| Formula | Space group | System | Theory | Volume [Å³ per atom] | observed |
|---|---|---|---|---|---|
| Os2GeSi2 | Pbcn | - | DFT (PBEsol) | 14 | - |
| Ag8MnGa6GeO8S8 | P1 | - | r2SCANh | 19 | - |
| MnCoRhSb (manganese cobalt rhodium antimonide) | P4/nmm | - | DFT (r2SCAN) | 15 | - |
| Mg9PtAu6 | Pm-3m | - | DFT (r2SCAN) | 18 | - |
| Ba2Ge2BN | Imm2 | - | r2SCAN+rVV10 | 25 | - |
| ordered Hf0.5Zr0.5CuGe0.5Si0.5 | I4mm | - | DFT (r2SCAN) | 16 | - |
| Zr4Ta9C11 (zirconium tantalum carbide) | P-1 | - | DFT (r2SCAN) | 13 | - |
| thiospinel ZnCo2S4 | - | - | HSEsol | 15 | - |
| Nb3N5 (niobium nitride) | Cmcm | - | DFT (r2SCAN) | 13 | - |
| FeTa2N3 (iron tantalum nitride) | P63/mmc | - | DFT (r2SCAN) | 10 | - |
| RbBiO3 (rubidium bismuth oxide) | R-3 | - | DFT (r2SCAN) | 18 | - |
| Hf3Te2 | I4/mmm | no spin | r2SCAN+rVV10 | 25 | - |
| CaSn(SO4)3 | R3 | - | r2SCANh | 15 | - |
| ordered NaIn0.5Ga0.5Ge2N4 | Pc | - | r2SCAN+rVV10 | 12 | - |
| rock-salt SnSe | Fm-3m | - | r2SCAN+rVV10 | 27 | volume 27.27 Å³/atom (diffraction) |
| GeO2 | Ia-3d | - | DFT (r2SCAN) | 16 | GeO2 (P42/mnm): volume 9.26 Å³/atom (diffraction) |
| Bi2MoO5Cl2 | C2/m | - | r2SCAN+D4 | 17 | - |
| LaZrAs2 (lanthanum zirconium arsenide) | R-3m | - | DFT (r2SCAN) | 24 | - |
| Ag11Cr6O24 | C2/m | - | r2SCAN+U | 13 | - |
| NbMo6S8 | P1 | - | DFT (r2SCAN) | 19 | - |
| ZrNiGe half-Heusler | - | - | r2SCAN+rVV10 | 17 | - |
| ordered BeSn0.5Ge0.5P2 | I-4 | - | r2SCAN+rVV10 | 19 | - |
| Ca2ZnAl2Si3 (calcium zinc aluminum silicide) | P3m1 | - | DFT (r2SCAN) | 21 | - |
| Mg6GeSe8 | Fm-3m | - | r2SCAN+rVV10 | 21 | - |
| BaTa2O6 | Fm-3m | - | hybrid DFT (HSE06) | 14 | - |
| CdPa2O6 (cadmium protactinium oxide) | P-31m | - | hybrid DFT (HSE06) | 15 | - |
| Na8Zr18N27 (sodium zirconium nitride) | P-3m1 | - | DFT (r2SCAN) | 13 | - |
| CuAl2SnSiAs5 | P1 | - | DFT (r2SCAN) | 23 | - |
| Cr2WMo2O12 (chromium tungsten molybdenum oxide) | Pbcn | - | DFT (r2SCAN) | 16 | - |
| W2N3 (tungsten nitride) | P63/mmc | no spin | DFT (r2SCAN) | 12 | - |
| K3GaSb2 (potassium gallium antimonide) | Ibam | - | r2SCAN+rVV10 | 37 | - |
| FeCoB8 (iron cobalt boride) | P2/m | - | DFT (r2SCAN) | 7 | - |